DFT results

Formula & Symmetry & Case & observed & Theory & Result \\
\hline
MoPt3 & Pm-3m, #221 & -0.75% isotropic strain within the (001) plane & - & HSE06 & calculated bandgap 0.0 eV \\
alpha-As & - & uniaxially strained by +3% along [11-20] & unstrained As (R-3m): a = 3.76, c = 10.555 Å (powder, 298 K); unstrained As (grey, R-3m): density = 5.73 g/cm³ (293 K) & r2SCAN+D3(BJ) & unit cell dimension a 3.758 Å; lattice parameter c 10.48 Å; ρ 5.719 g/cc; mean NN distance 2.499 Å; min. As–1NN distance 2.499 Å; maximum first-shell As–neighbour separation r_max 2.539 Å \\